At the PBEsol level, Al2Ni3As (R-3m) shows a calculated energy band gap of 0.00 eV. At the GLLB-SC level, HP3-SiS2 (under biaxial strain of +1.6% in the (110) plane) shows a calculated energy band gap of 5.44 eV. According to HSE06, SrPbCdO2ICl (Cm) has a calculated energy band gap of 3.74 eV. According to HSE06, α-ZnP2 (P4_32_12) (under +3% shear between [001] and [100]) has a calculated energy band gap of 2.18 eV. When unstrained ZnP2 (P41212) is measured, the band gap is 2.18 eV (single crystal, 293 K). According to r²SCAN0, CsHTe (P21/m) has a calculated energy band gap of 4.27 eV. According to HSE06, CdZn4Se4Te (Imm2) (at 2 GPa) has a calculated energy band gap of 1.68 eV. At the HSE06 level, LaFeCoP2 (I-4m2) shows a calculated energy band gap of 0.00 eV. According to r²SCAN+SOC, Au2Cu2SnSb (I4mm) (+2% biaxial strain in the (001) plane) has a calculated energy band gap of 0.00 eV. At the HSE06 level, TaNbMo8 (P-1) shows a calculated energy band gap of 0.00 eV. According to ωB97X, LiMgGaO3 (Imm2) has a calculated energy band gap of 10.53 eV. At the HSE06 level, SrCu3Zn2 (P6/mmm) (constrained to the SrRh3Zn2 lattice) shows a calculated energy band gap of 0.00 eV. According to PBEsol+D3(BJ), AcScTeO6 (P312) (-1% uniaxial strain along [0001]) has a calculated energy band gap of 2.97 eV. According to HSE06, β-AgAlO2 (ε_[001] = +1.5%, uniaxial) has a calculated energy band gap of 2.40 eV. As measured, unstrained AgAlO2 (Pna21) has a band gap of 2.83 eV. According to MS2, TiSiC2 (Pmc21) has a calculated energy band gap of 0.74 eV. According to HSE06, Ag2CdGeS4 (I-4) (+2.25% (001) biaxial strain, out-of-plane dimension fixed) has a calculated energy band gap of 1.90 eV. Experiment gives unstrained Ag2CdGeS4 (orthorhombic) a band gap of 2.32 eV. According to PBE0-1/3, KO3Cl phase I has a calculated energy band gap of 9.08 eV. As measured, KO3Cl (P21/m) has a band gap of 8.0 eV (reflection and photoemission yield spectra). According to DD-RSH-CAM, CaZn4O5 (C2/m) has a calculated energy band gap of 4.50 eV. According to optB86b-vdW, TiSiO4 (Pnc2) has a calculated energy band gap of 2.26 eV. According to LC-ωPBE, ZnAlSbTe (R3m) has a calculated energy band gap of 6.38 eV. At the vdW-DF level, TaWPt6 (P-6m2) shows a calculated energy band gap of 0.00 eV. At the TASK level, 1T-SnSe2 shows a calculated energy band gap of 1.34 eV. In experiments on it, the band gap is 1.2 eV (300 K, optical absorption). According to HSE06, LiO (C2/m) has a calculated energy band gap of 4.90 eV. In the lab, LiO (P63/mmc) shows an optical gap of 3.0 eV (powder, 295 K, UV/Vis diffuse reflectance). At the HSE06 level, HfTiHg (P4/nmm) (on the lattice of HfTiAg) shows a calculated energy band gap of 0.00 eV. According to r2SCAN, Hg2SeTe (P3m1) has a calculated energy band gap of 0.00 eV.